Simulation summary

Crystal; Symmetry; System; Theory; Computed energy gap [eV]; expt.
B2 PdAl; Pm-3m; +2.4% biaxial strain in the (001) plane; LDA; 0.00; -
InAl2NP2; Imm2; (001) in-plane biaxial strain of +1.5%; PBE0-1/3; 2.96; -
Sr2Co2OSe2F2; I4/mmm; pressurized to 12 GPa; HSE12s; 0.00; -
La2ZrInO; P4/mmm; -; HSE06; 0.00; -
Ag2ZnGeS2Te2; Fmm2; -; TASK; 0.16; -
InBiS2; C2/m; pressurized to 4 GPa; HSE06; 0.00; -
YTi2Rh3; P4/mmm; -; PBEsol; 0.00; -
Ba2AgAuO4; C2/m; in the Sr2AgAuO4 lattice; PBEsol; 1.00; -
CdHgZn2S4; R3m; -; DD-r2SCANH; 2.00; -
YScO4; Cm; at 3 GPa; HSE06; 5.41; -
NaAsSe2; R3m; -; LAK; 0.95; NaAsSe2 (gamma, monoclinic Pc): band gap 1.87 eV (powder, 300 K, diffuse reflectance)
Cs3K2AgSb2; R-3m; -4.5% equibiaxial strain in (0001), other strain components zero; r2SCAN+SOC; 1.65; -
Hf2CSn MAX phase; -; strained +6.75% in shear between [1-100] and [0001]; HSE06; 0.00; -
MgGa2SiO6; I4/m; -; LDA; 0.62; -
InGa3As4; Pmm2; -; HSE06; 0.89; In0.25Ga0.75As (alloy, F-43m): band gap 1.18 eV (film, strained on GaAs, optical measurement)
La3LuLi4O4; I4mm; -; optPBE-vdW; 0.00; -
galena (PbS); Fm-3m; -2% biaxial strain in the (111) plane; r2SCAN0; 1.26; unstrained PbS (Fm-3m): band gap 0.41 eV (direct)
CdInPTe; R3m; -; PBEsol; 0.00; -
Ga2S3 (gallium(III) sulfide); R-3c; -; HSE06; 1.53; Ga2S3 (α): optical gap 3.42 eV (77 K)
D019 Ti3Sn; -; -; HSE06; 0.00; -
MnIn12; Im-3; -; HSE06; 0.00; -
IrCuZnGa; I-4m2; -; HSE06; 0.00; -
ordered Ca4NSbTe0.5Se0.5; Amm2; -; r2SCAN; 1.09; -
MgZn2Sb2; P-3m1; -; HSE06; 0.00; -